Simulation summary

crystal; space group; system; functional; remark; result; lab value
Hg4 S1 Se1 Te2; P-42m, No. 111; -; Stillinger-Weber (force field); -; lowest zone-center optical phonon frequency (negative if imaginary) 53.61 cm⁻¹; -
Ga1 In1 P1 Sb1; R3m, No. 160; +1.6% uniaxial strain along [0001]; PBE; -; calculated VBM–CBM gap 0.00 eV; -
antiperovskite Co3ZnN; -; -; MACE-MPA-0 (machine-learned potential); -; "Voigt–Reuss–Hill shear modulus 88.79 GPa; Young's modulus E in the Hill approximation 234.7 GPa; elastic stiffness constant C11 351.2 GPa; elastic stiffness constant C12 153.3 GPa; elastic stiffness constant C44 82.62 GPa; Voigt-Reuss-Hill Poisson ratio ν_VRH 0.322"; -
Cd3 Mg1 S3 Se1; P3m1, No. 156; -; PET-MAD-S 1.6 (machine-learned potential); -; formation energy from the elements -1.01 eV atom⁻¹; -
indium(II) sulfide (InS); -; sheet, -1.5% biaxial strain in its plane; PBE0@PBE; -; E_vac − E_CBM 3.65 eV; -
InAl5Sb6; P31m; -; PBE; doubtful; low-frequency dielectric constant 14.0; -
Co2 Ni1 Pd1 Pt2; C2/m, No. 12; +1% biaxial strain in the (001) plane; BLYP; -; net magnetic moment μ 0.92 μ_B/atom; -
Ag1 Cl2 Li1; R-3m, No. 166; -; PBEsol; -; "elastic stiffness constant C11 29.03 GPa; elastic stiffness constant C12 10.55 GPa; elastic stiffness constant C13 17.73 GPa; elastic stiffness constant C33 126.2 GPa; elastic stiffness constant C44 -1.56 GPa"; -
Ruddlesden–Popper Li2SrTa2O7; I4/mmm, No. 139; -; LDA; -; volume per atom 11.3 A^3/atom; volume 11.83 Å³/atom (diffraction)
lanthanum silver oxysulfide (LaAgOS); P3m1, No. 156; +1.6% biaxial strain in the (0001) plane; PBE; -; "a-axis length 4.263 Å; c-axis length 5.833 Å; density 5.332 g/cm^3; average nearest-neighbor distance 2.462 Å; minimum first-shell distance around O 2.462 Å; longest center-to-vertex distance in the O coordination polyhedron 2.462 Å"; unstrained LaAgOS (P4/nmm): density 6.3 g/cm³ (directly measured, not from X-ray cell, measured density)
cubic germanium(II) telluride; -; -; PBE; -; calculated VBM–CBM gap 0.35 eV; GeTe (distorted rock salt, R3m): band gap 0.6 eV
ordered AlSb0.75P0.25; P-43m, No. 215; +2% uniaxial strain along [111]; GLLB-SC; -; hole effective mass (harmonic mean over directions) 0.241 m_e; -